Computed values

HSE predicts that the monoclinic hafnium tantalum nickel silicide HfTaNiSi2(010) surface (C2/m) (slab thickness = 5.7 Å) has a computed band gap of 0.0 eV. As measured, SrTiO3 (cubic perovskite, Pm-3m) has an ionisation energy of 7.5 eV ((001) face, photoelectron spectroscopy). OFR2 predicts that the monoclinic strontium titanium oxide SrTiO3(100) surface (P2_1/m) (slab thickness = 21.5 Å) has an ionization energy of 5.3 eV. r²SCAN gives a neutral missing zirconium atom (8-fold site) in hexagonal Zr5Ge3O (P6_3/mcm) (supercell of 36 atoms) a density of states within about 0.4 eV of the Fermi level of 0.474 states/eV per atom. BLYP gives In substituting for V (site 2 of 2) in WV2IrO8 (Imm2) (1 in 6) (remark: doubtful: it includes the strain energy of another functional's geometry) a substitution energy of 3.6 eV. r2SCAN+rVV10 gives F substituting for O (next to 2 Ge) in Ba2CuGe2O7 (P-421m) (1 in 28) a substitution energy of 0.2 eV. As measured, ZrSe3 (P21/m) has an optical gap of 1.25 eV (ZrSe3 type). LC-ωPBE predicts that ZrSe3 (P21/m) has a computed widest gap near the Fermi level of 5.424 eV and a computed gap between filled and empty levels of 5.424 eV. HSE gives rhombohedral iron iridium silicide Fe3IrSi4 (R3) a density of states within about 0.4 eV of the Fermi level of 0.197 states/eV per atom, a spin polarisation near the Fermi level of 9.95 % and a largest spin moment on one atom of 2.067 μB. SOGGA gives TaNb4Si3 (C2/c) a density of states within about 0.4 eV of the Fermi level of 0.558 states/eV per atom.